formula; space group; case; theory; remark; result; experiment
MnCd2S3 (manganese cadmium sulfide); No. 119; -; r²SCAN+rVV10; -; maximum site-projected spin moment 4.050 μ_B; -
LiMnO2 (lithium manganese oxide); No. 2; -4.5% (001) biaxial strain; PBE+U; -; maximum site-projected spin moment 3.252 μ_B; unstrained LiMnO2 (Pmmn): ordered moment 3.69 μB (for Mn, 11 K, neutron powder diffraction)
Rb2NaV3F12 (rubidium sodium vanadium fluoride); No. 166; -; PBE+U; -; maximum site-projected spin moment 1.900 μ_B; -
CdMnCl4; -; sheet, +2% uniaxial strain in its plane, at right angles to a shortest lattice vector, other dimensions held; PBE+U; -; maximum site-projected spin moment 4.645 μ_B; -
KYCrO4 (potassium yttrium chromium oxide); No. 57; -; r²SCAN; -; maximum site-projected spin moment 1.970 μ_B; -
CaFe2Mn2O8 (calcium iron manganese oxide); No. 12; -; PBE+U; -; maximum site-projected spin moment 4.270 μ_B; -
InFe3O6 (indium iron oxide); No. 146; -; revPBE; -; "maximum site-projected spin moment 3.749 μ_B; directionally averaged hole effective mass (harmonic mean) 1.763 m₀"; -
NbV3O8 (niobium vanadium oxide); No. 10; -; GGA-PBE; doubtful; maximum site-projected spin moment 1.489 μ_B; -
pyrochlore Mn2O7Y2; -; -0.75% uniaxial strain parallel to [001]; GGA-PBEsol; -; "maximum site-projected spin moment 2.478 μ_B; strain energy 0.554 meV atom⁻¹; σ_uniaxial (tensile > 0) -2.140 GPa"; -
tetragonal MoO2; -; -; GGA-PBEsol; doubtful; maximum site-projected spin moment 1.654 μ_B; -
KLaFeBiO6; F-43m; -; GGA-PBEsol; -; maximum site-projected spin moment 2.438 μ_B; -
Rb2NiO2; I4/mmm; -; GGA-PBE; -; maximum site-projected spin moment 1.134 μ_B; -
rhombohedral Cl3Cr; No. 148; uniaxially strained by -2.25% along [11-20], zero transverse strain; vdW-DF-C09; -; maximum site-projected spin moment 2.812 μ_B; unstrained Cl3Cr (R-3): ordered moment 2.86 μB (single crystal, for Cr, 5.5 K, single-crystal neutron diffraction)
Sc2FeAlO6; R3; -; GGA-PBEsol; -; "maximum site-projected spin moment 3.951 μ_B; directionally averaged hole effective mass (harmonic mean) 2.389 m₀"; -
LiMoO8P2; No. 14; -; DFT-LDA; -; maximum site-projected spin moment 0.766 μ_B; -
Cr2OF5; C2; -; PBE+U; -; maximum site-projected spin moment 2.760 μ_B; -
MgMnSSe; R3m; -; GGA-PBE; not the ground state; maximum site-projected spin moment 4.292 μ_B; -
MnZnSb2O7; C2; -; GGA-PBE; -; maximum site-projected spin moment 4.419 μ_B; -
Na2V9O19 (sodium vanadium oxide); No. 12; -; r²SCAN; -; maximum site-projected spin moment 1.330 μ_B; -
SrCoSn2O6; C2/c; -; r²SCAN; -; maximum site-projected spin moment 2.680 μ_B; -
O6Pb2SbV; No. 38; -; GGA-PBEsol; doubtful; maximum site-projected spin moment 1.364 μ_B; -
Cd2MnVO6; Cmcm; -; r²SCAN; -; maximum site-projected spin moment 1.760 μ_B; -
BiFeLaO6Sc; No. 146; uniaxially strained by +1.5% along [0001], zero transverse strain; GGA-PBEsol; not the ground state; "maximum site-projected spin moment 3.665 μ_B; strain energy 1.126 meV atom⁻¹; σ_uniaxial (tensile > 0) 1.838 GPa"; -
KBa2Fe3O6 (potassium barium iron oxide); No. 69; -; PBE+U; -; maximum site-projected spin moment 3.680 μ_B; -